Calculations on a neutral tungsten antisite on the tantalum site (next to 9 Ta and 5 W) in W3Ta4 (space group No. 139) (35-atom supercell, W-rich conditions) with DFT (PBEsol) yield a formation energy of -0.27 eV.

Calculations on Zr3Hf2C2N3 (space group No. 139) with r2SCAN meta-GGA yield a density of states within about 0.2 eV of the Fermi level of 0.238 states/eV per atom.

With mBEEF, we obtain for a (010) film of Fe2CoPt3 (about 11 Å thick ({110} on the underlying tetragonal axes), with Ru for the outermost Fe) a work function of 5.21 eV.

Calculations on a tin-for-aluminum substitution (site 2 of 4) in Al4Cu3Ti7 (space group No. 99) (Sn doping level: 12.5%) with DFT (PBEsol) yield a density of states within about 0.4 eV of the Fermi level of 0.968 states/eV per atom.

Calculations on In8La2SrBa5 (space group No. 139) with SevenNet-0 (machine-learned potential) yield a formation energy of -0.47 eV/atom.

Calculations on Zr2SiGeO8 (space group No. 119) with DFT (PBEsol) (remark: doubtful) yield a mean electron effective mass of 1.49 m_e.

Calculations on Zn2IrSr (space group No. 194) with r2SCAN meta-GGA yield a density of states within about 0.4 eV of the Fermi level of 0.503 states/eV per atom.

Calculations on the ZnCd3MgTe5 (11-20) surface (space group No. 160) (9.0 Å thick layer) with HSE06 hybrid DFT yield a calculated smallest direct gap of 2.426 eV.

With DFT (PBEsol), we obtain for the (110) surface of FeIrCo4 (space group Pmmm) (8.2 Å film) (remark: not the ground state) a surface energy of 2.46 J/m2.

With DFT (PBEsol), we obtain for GaAu5Sr (space group No. 119) a density of states within about 0.2 eV of the Fermi level of 0.312 states/eV per atom.

Calculations on Al5CuTi (space group No. 160) with DFT (PBEsol) yield a density of states within about 0.4 eV of the Fermi level of 0.586 states/eV per atom.

With DFT (PBEsol), we obtain for IrBaGe (space group No. 129) a lowest optical phonon at the zone centre (negative if imaginary) of 68.74 cm⁻¹.

Calculations on AlPtW3Nb3 (space group No. 146) with N12-SX yield a calculated band gap of 0.00 eV.

With HSE06 hybrid DFT, we obtain for a neutral Cd vacancy in CdAl2S3Se (space group P1) (35-atom cell, from the pure elements) a formation energy of 4.15 eV.

Calculations on the Hf2N (10-10) surface (space group No. 164) (16.7 Å thick layer) with r²SCAN+SOC yield a density of states within about 0.2 eV of the Fermi level of 0.795 states/eV per atom.

With r2SCAN meta-GGA, we obtain for a zirconium-for-vanadium substitution (site 3 of 5) in Mo2V9 (space group No. 12) (Zr doping level: 3.7%) a lattice constant a of 12.49 Å, a lattice constant b of 4.333 Å, a lattice constant c of 6.519 Å, a mean distance from the doped site to its 14 nearest neighbours of 2.874 Å and a change in volume per atom of 1.972 %.

With r2SCAN meta-GGA, we obtain for the CoGe2 (101) surface (space group No. 140) (9.4 Å thick layer) a work function of 4.67 eV.

In experiments on SiC (phase not stated), the Debye temperature is 1200 K (298 K). With DFT (PBEsol), we obtain for SiC (space group P42/mnm) an elastic Debye temperature of 1017 K.

With r2SCAN meta-GGA, we obtain for the Cr2TeO6 (001) surface (space group No. 136) (18.3 Å thick layer) a calculated band gap of 1.24 eV.

With r2SCAN meta-GGA, we obtain for the (10-10) surface of Ni6Zn2Ge (space group P-62m) (11.7 Å film) a density of states within about 0.2 eV of the Fermi level of 0.794 states/eV per atom.

With rMS-RPBEl, we obtain for a neutral La vacancy in LaRh4Ge2 (space group P42/mnm) (28-atom cell) a density of states within about 0.4 eV of the Fermi level of 0.638 states/eV per atom.

As measured, bulk SnS (alpha-SnS, orthorhombic Pnma) has a smallest direct gap of 1.39 eV (single crystal, 27 K, spectroscopic ellipsometry). Calculations on the SnS (100) surface (space group No. 129) (10.4 Å thick layer) with DFT (PBEsol) yield a calculated smallest direct gap of 0.694 eV.

Calculations on Ti6Hf2C5 (space group No. 8) with r²SCAN+SOC yield a density of states within about 0.4 eV of the Fermi level of 0.459 states/eV per atom.

With r2SCAN meta-GGA, we obtain for a gallium-for-boron substitution (7-fold site) in NiB4 (space group No. 166) (1/52 substitution) a substitution energy of 1.40 eV.

With HISS+SOC, we obtain for the (10-10) surface of CaTaN2 (space group R-3m) (9.1 Å film) a work function of 3.91 eV.

With r2SCAN meta-GGA, we obtain for a neutral aluminum vacancy defect in Al2IrCr (space group No. 225) (32 atoms/cell) a mean outward shift of the defect site's first shell of neighbours of -0.039 Å and a largest shift of a host atom of 0.131 Å.

Calculations on Cs3KSc2In2O8 (space group C2/m) with DFT (PBEsol) yield a calculated band gap of 2.45 eV.

With HSEsol, we obtain for a neutral tantalum vacancy defect in Ta2Sr3O7 (space group No. 139) (24 atoms/cell) a density of states within about 0.4 eV of the Fermi level of 0.260 states/eV per atom.

Calculations on CuMg2Ca2P3 (space group No. 194) with PBEsol+D3(BJ) yield a calculated widest gap near the Fermi level of 0.542 eV and a calculated gap between filled and empty levels of 0.542 eV.

Calculations on a neutral lanthanum vacancy defect in FeLaSi3 (space group No. 107) (supercell size: 25 atoms, reference: pure elements) with PET-OMat-S (machine-learned potential) yield a formation energy of 4.63 eV.

With DFT-LDA, we obtain for the Bi2GaIn (110) surface (space group No. 122) (6.9 Å thick layer) (remark: doubtful: it includes the strain energy of another functional's geometry) a surface energy of 0.48 J/m2.

With r2SCAN meta-GGA, we obtain for the (100) surface of TaMo (space group P4/nmm) (4.8 Å film) a mean distance to the nearest neighbour of 2.594 Å, a distance between the film's outermost nuclei of 3.097 Å and a shortest distance between two atoms of 2.302 Å.